Simulation summary

- SnZnSeTe (space group Pm, #6): rVV10 V/N 30.8 Å³/atom
- FeN4 (space group P-1, #2): r²SCAN V/N 7.5 Å³/atom
- TiCu (space group Cmmm, #65): GGA-PBEsol V/N 13.7 Å³/atom; vs experimental value: TiCu (P4/mmm): volume = 14.08 Å³/atom (diffraction)
- Hf6CuAg5 (space group Cmm2, #35): HSE V/N 19.2 Å³/atom